crystal; symmetry; case; lab value; theory; remark; enthalpy of formation [eV atom⁻¹]
tetragonal Co2Ni3Cu3; P4mm; -; -; PBEsol; doubtful; 0.0
rhombohedral ordered Mg0.2Cd0.2Zn0.6O; R3m; -; -; PBE; -; -1.5
orthorhombic ordered Mg0.5Zn0.5O; Cmmm; started as Cmmm (form 1); -; PBE; -; -2.0
LaMnO3; Pm-3m; -; LaMnO3 (Pnma): formation enthalpy -1425 kJ/mol (298.15 K, experimental standard enthalpy); PBE; doubtful: it includes the strain energy of another functional's geometry; -2.6
tetragonal AlTaO4; P-421m; -; -; SevenNet-0 (machine-learned potential); -; -2.9
cubic Mn2RhCo; Fm-3m; -; -; SevenNet-0 (machine-learned potential); -; -0.1
Cr3S4; -; atomically thin sheet; -; LDA; -; -0.7
monoclinic ordered SnS0.25Se0.25Te0.5; Pm; -; -; rVV10; -; -0.4
CrBN2; P-6m2; -; -; rVV10; -; 0.1
Ge2Sn; I4/mmm; -; -; LDA; doubtful: it includes the strain energy of another functional's geometry; 0.2
trigonal HfWCrC3; P3m1; -; -; PBEsol; doubtful: it includes the strain energy of another functional's geometry; -0.2
trigonal Ti4In2CN; P-3m1; -; -; PBEsol; -; -1.0
MnFePtPd; Pmmm; -; -; PBE; "not the ground state; doubtful: it includes the strain energy of another functional's geometry"; -0.1
HfZrGeO6; P3m1; -; -; PBE; -; -2.5
PbBi2SnO6; R3; -; -; revPBE; doubtful: it includes the strain energy of another functional's geometry; -1.0
trigonal MgZn2O3; P3m1; -; -; PBE; -; -1.8
Li2VTe2; P-4m2; -; -; PBE; -; -0.5
trigonal LiInTe2; P3m1; -; -; PBE+D3(BJ); -; -0.5
tetragonal RbCuO; I4/mmm; started as I4/m; -; SCAN; doubtful: it includes the strain energy of another functional's geometry; -1.1
monoclinic Li2Fe2SeO6; C2/m; -; -; PBE+U; -; -1.6
monoclinic In2GaSe3; C2/m; -; -; LDA; -; -0.5
tetragonal MnCoAs; P4/nmm; -; -; MACE-MPA-0 (machine-learned potential); -; -0.2
orthorhombic FePdB2; Imma; -; -; PBEsol; -; -0.2
trigonal ordered ZrS1.5Se0.5; P3m1; -; -; PET-OMAD-S (machine-learned potential); doubtful: it includes the strain energy of another functional's geometry; -1.5